First-principles data

1. Cu2MnSiS4 (I-42m), In substituting for Si, 1 in 5: LDA computed largest E<sub>g</sub> near the Fermi energy 0.450 eV, computed HOMO-LUMO energy gap ΔE<sub>HL</sub> 0.000 eV
2. Ag3PSe4 (Pmn21), In substituting for Ag (site 2 of 2), 1 in 12: r²SCAN substitution energy E<sub>sub</sub> 0.18 eV
3. scandium zinc nitride (Sc<sub>2</sub>ZnN) (Cmcm), (001)-oriented surface, 13.3 Å film: HSE12s computed bandgap energy 0.00 eV
4. Ba<sub>2</sub>CuGe<sub>2</sub>O<sub>7</sub> (P-42<sub>1</sub>m), (100)-oriented surface, 12.7 Å film: r²SCAN+rVV10 E<sub>vac</sub> − E<sub>CBM</sub> 3.78 eV
5. rhombohedral perovskite LaGaO<sub>3</sub>, Sr<sub>La</sub> center, 1 in 8: BLYP (remark: doubtful) total magnetic moment per cell 0.206 Bohr magnetons, largest single-site spin moment (m<sub>max</sub>) 0.013 Bohr magnetons
6. palladium lead fluoride (PdPbF<sub>6</sub>) (R-3m), Cr<sub>Pd</sub> center, 1 in 4: r²SCAN50 (remark: doubtful) computed largest E<sub>g</sub> near the Fermi energy 4.876 eV
7. 3R-ScAgO<sub>2</sub>, (11-20)-oriented surface, 8.0 Å film: LDA E<sub>vac</sub> − E<sub>CBM</sub> 3.01 eV
8. gold indium antimonide (Au<sub>4</sub>In<sub>2</sub>Sb) (R-3m): OFR2 (remark: doubtful: it includes the strain energy of another functional's geometry) E<sub>f</sub> -0.08 eV per atom
9. intermetallic Hf<sub>5</sub>In (P4/mmm), Zr<sub>Hf</sub> center (site 3 of 3), 1 in 20: OFR2 density of states within about 0.4 eV of the Fermi energy 1.070 states/eV per atom
10. VSnS4 (Imma), (110) surface, 7.4 Å film: r²SCAN+rVV10 (remark: doubtful: it includes the strain energy of another functional's geometry) γ<sub>surf</sub> 0.38 J/m²
11. intermetallic Ba<sub>4</sub>CuZn (P4/mmm), (110)-oriented surface, 11.3 Å film: r²SCAN density of states within about 0.2 eV of the Fermi energy 1.019 states/eV per atom
12. orthorhombic AgCNS, Sn<sub>S</sub> center, 1 in 8: r²SCAN substitution energy E<sub>sub</sub> 2.22 eV
13. In<sub>4</sub>P<sub>3</sub>As (P3m1), (11-20)-oriented surface, 6.3 Å film: HSE06 E<sub>vac</sub> − E<sub>CBM</sub> 3.97 eV
14. intermetallic Ta<sub>2</sub>V<sub>3</sub>Mo (R-3m): GGA-PBEsol density of states within about 0.4 eV of the Fermi energy 0.764 states/eV per atom, arithmetic mean of the Voigt and Reuss shear moduli 81.36 GPa, polycrystalline Young's modulus (Hill) 217.8 GPa, max. Γ phonon freq. (computed cell) 404.4 cm⁻¹, formation energy referenced to the Fd-3m phases of TaV<sub>2</sub> and TaMo<sub>2</sub> -85.50 meV atom⁻¹, ν (Hill average) 0.339
15. Te<sub>2</sub>P<sub>2</sub>S (C2/m): r²SCAN+D3(BJ) cell volume per atom 23.2 Å³/atom
16. barium tin oxide (Ba<sub>3</sub>SnO) (Imma): GGA-PBEsol a-axis length 7.623 Å, lattice parameter b 10.78 Å, cell length c 7.620 Å [expt.: a = 7.676, b = 10.856, c = 7.676 Å (single crystal, 100 K, single-crystal XRD, on the paper's own axes)]
17. scheelite ScVO<sub>4</sub>, Pt<sub>V</sub> center, 1 in 4: SCAN+rVV10 total magnetic moment per cell 1 Bohr magnetons, largest single-site spin moment (m<sub>max</sub>) 0.423 Bohr magnetons
18. intermetallic Mo<sub>2</sub>RhNi (I4/mmm): MACE-MPA-0 (machine-learned potential) single-crystal elastic constant C44 147.9 GPa, ν (Hill average) 0.313, longitudinal wave velocity of the polycrystalline aggregate 6.164 km/s, isotropic aggregate V<sub>S</sub> 3.217 km/s, elastic Debye temperature θ<sub>D</sub> 443.6 K
19. Hf<sub>6</sub>ZrCN<sub>6</sub> (R3m), neutral C<sub>N</sub> center (site 2 of 6), 56-atom cell: GGA-PBEsol density of states within about 0.4 eV of the Fermi energy 0.273 states/eV per atom
20. Sn<sub>3</sub>Si<sub>3</sub>CGe<sub>5</sub> (Cm), neutral V<sub>Ge</sub> center (site 2 of 5), 36-atom cell, from the pure elements: GGA-PBEsol E<sub>form</sub> 2.90 eV
21. ZrTi2AgN (P4/mmm, tetragonal): rev-vdW-DF2 density of states within about 0.4 eV of the Fermi energy 0.821 states/eV per atom
22. Hg<sub>3</sub>As<sub>2</sub>Cl<sub>2</sub> (P-1), neutral V<sub>Cl</sub> center, 35-atom cell: HSE06+D3(BJ) (remark: doubtful) computed largest E<sub>g</sub> near the Fermi energy 0.880 eV
23. Sc<sub>8</sub>AlInBi<sub>2</sub>N<sub>4</sub> (Imm2): r²SCAN crystallographic density D<sub>x</sub> 5.889 g/cm³, mean distance to the closest neighbouring atom 2.450 Å, a-axis length 3.321 Å, lattice parameter b 28.84 Å, cell length c 5.744 Å, mean bond length at the In site for 12-fold coordination 3.203 Å
24. barium manganese tungsten oxide (BaMnWO<sub>6</sub>) (P312), (11-20)-oriented surface, 5.1 Å film: HSE06 E<sub>vac</sub> − E<sub>VBM</sub> 7.76 eV